tetragonal ordered Hg₀.₅Zn₀.₅Te (I4̄2d), under 1.5 GPa; PET-OMAD-S (machine-learned potential) (remark: without LO-TO splitting); ω_max(Γ): 195 cm^-1
SrCa3Bi6 (C2); MACE-MPA-0 (machine-learned potential); formation energy from the elements: -0.64 eV atom⁻¹
BeZn2STe2 (P63mc); DFT (PBEsol); c13: 32.92 GPa; c33: 131.3 GPa; c44: 23.71 GPa; polycrystalline Poisson's ratio ν (Hill average): 0.286; isotropic aggregate VP: 4.400 km s⁻¹; aggregate shear-wave velocity VS: 2.409 km s⁻¹
LuOF (Pnma); PET-OMAD-S (machine-learned potential) (remark: doubtful: it relaxed to a cell whose proportions differ from the given one's by over 8%); K0: 120 GPa
orthorhombic CuTe₂ (Pnnm); DFT (PBEsol); electron-phonon resistivity at 300 K: 33.8 μΩ-cm
monoclinic Cu₂CdSiSSe₃ (Cm), uniaxially strained by -1.6% along [100]; TM; cell volume per atom: 21.1 Å³ per atom
rhombohedral ZnIn₄N₄S (R3m); PET-OMat-S (machine-learned potential); polycrystalline shear modulus in the Voigt-Reuss-Hill approximation: 42.95 GPa; Young's modulus (Voigt–Reuss–Hill average): 113.7 GPa; c11: 187.3 GPa; c12: 76.38 GPa; c13: 59.87 GPa; c33: 198.7 GPa
orthorhombic ordered In₀.₂₅Al₀.₇₅P₀.₇₅Sb₀.₂₅ (Pmm2); evGW0@r2SCAN; calculated Eg: 1.68 eV
Ta2Al (I4/mmm); HSEsol+SOC; DOS within ~0.2 eV of EF: 0.741 states/eV per atom; ⟨vF⟩: 3.653 10⁵ m/s
MnCo3Ga4 (P4/mmm), +2% uniaxial strain along [001]; DFT (r2SCAN); net magnetization: 0.57 Bohr magnetons per atom
cubic Cu₇Ag (Fm3̄m); EAM (force field); cell volume per atom: 12.7 Å³ per atom
cubic YRhPtZn (F4̄3m); DFT (PBEsol); lowest optical phonon frequency at Γ (imaginary shown as negative): 113.4 cm^-1
SnTiS2Se2 (C2); DFT (PBEsol); harmonic average of the effective mass of holes over crystal directions: 0.944 m_0
tetragonal Pt₂CdCu (P4/mmm); DFT (r2SCAN); DOS within ~0.2 eV of EF: 0.376 states/eV per atom; ⟨vF⟩: 7.889 10⁵ m/s; direction-averaged ωp: 6.788 eV; Drude plasma frequency for light polarized in the basal plane: 6.961 eV; unscreened plasma frequency along c: 6.428 eV; orientationally averaged ρλ figure of merit: 9.613 10⁻¹⁶ Ω m²
InAgCu2Sn8 (I4/mmm); WC; DOS within ~0.4 eV of EF: 0.436 states/eV per atom
tetragonal ordered PbS₀.₅Se₀.₅ (I4₁/amd), under 1 GPa; DSH; calculated direct gap Eg,dir: 0.488 eV; vs measured: PbS0.5Se0.5 (alloy, Fm-3m) at ambient pressure: band gap = 0.33 eV (300 K)